Calculated properties

When hexagonal Au₃Pd₃Mg (101̄0) in #176 (film 12.8 angstroms in thickness) is calculated with WC, the average DOS within approximately ±0.2 eV of the Fermi level is 0.289 states/eV per atom.
We ran PBEsol on orthorhombic V₂TiHfO₈ in #65 and found that its magnetic moment is 0.2 Bohr magnetons per atom.
We ran r²SCAN on Ag substituting for Ni in CeNi2 in Fd-3m (1 in 16) and found that its average DOS within approximately ±0.4 eV of the Fermi level is 2.099 states/eV per atom.
We ran HSE06 on an antimony substitutional on magnesium (Sb_{Mg}) in tetragonal Ta₂MgO₆ in #136 (sublattice concentration 1/4) and found that its calculated largest energy gap near the Fermi level is 2.193 eV and its calculated E_gap (HOMO-LUMO) is 0.000 eV. In the lab, undoped Ta2MgO6 (P42/mnm) shows a band gap of 4.28 eV (absorption edge in optical transmission).
When trigonal Al₂Ga₂P₃As in #156 is calculated with HSE06, the mean atomic volume is 21 Å³/atom.
We ran PBEsol on hexagonal Ti₂Si (101̄0) in #194 (film 15.2 angstroms in thickness) and found that its work function φ is 4.2 eV.
We ran PBEsol on a neutral nitrogen vacancy (V_{N}) (site 4 of 8) in trigonal Al₆InScN₈ in #156 (48-atom supercell) (remark: doubtful) and found that its calculated largest energy gap near the Fermi level is 1.518 eV.
When orthorhombic CdAg₂SiS₂Se₂ (1 1 0) in #42 (film 8.5 angstroms in thickness) is calculated with optPBE-vdW (remark: doubtful: it includes the strain energy of another functional's geometry), the surface energy γ is 0.7 J m⁻².
We ran PBEsol on monoclinic Co₂Mn₅ (1 1 0) in #15 (film 7.9 angstroms in thickness) (remark: doubtful) and found that its work function φ is 4.4 eV.
We ran HSE06 on a neutral Cd vacancy in OsCd2C6N6 in P-31m (30-atom cell) and found that its calculated largest energy gap near the Fermi level is 2.494 eV, its calculated E_gap (HOMO-LUMO) is 0.922 eV, its total spin moment m_s of the cell is 2 μ_B and its largest single-site spin moment (m_max) is 0.494 μ_B.
We ran r²SCAN on tetragonal AuCo₄Ru₄ in #139 (remark: doubtful: it includes the strain energy of another functional's geometry) and found that its ΔE_mix vs. I4/mmm Ru₄Au₅ and I4/mmm Ru₄Co₅ is 160.0 meV atom⁻¹.
When a cadmium substitutional on hafnium (Cd_{Hf}) in hexagonal Hf₂S in #194 (sublattice concentration 1/16) is calculated with PBEsol, the average DOS within approximately ±0.4 eV of the Fermi level is 0.405 states/eV per atom.
We ran mBEEF on a titanium substitutional on silicon (Ti_{Si}) in B20 NiSi in #198 (sublattice concentration 1/16) (remark: doubtful: it includes the strain energy of another functional's geometry) and found that its substitutional energy is -0.9 eV.
We ran PET-OMat-S (machine-learned potential) on a neutral palladium vacancy (V_{Pd}) in monoclinic SnPdSe₃ in #12 (vs. pure elements, 30 atoms/cell) (remark: doubtful: it includes the strain energy of another functional's geometry) and found that its defect formation enthalpy ΔH_f is 2.0 eV.
We ran HSE06 on a neutral tellurium vacancy (V_{Te}) (site 1 of 2) in orthorhombic Mg₄STe₃ in #25 (vs. pure elements, 32 atoms/cell) and found that its defect formation enthalpy ΔH_f is 3.8 eV.
When a neutral yttrium vacancy (V_{Y}) (next to 4 Se and 2 Te) in orthorhombic AgYSeTe in #35 (32-atom supercell) is calculated with r²SCAN, the mean outward NN displacement Δr around the defect is 0.070 Å and the greatest distance moved by any host atom is 0.248 Å.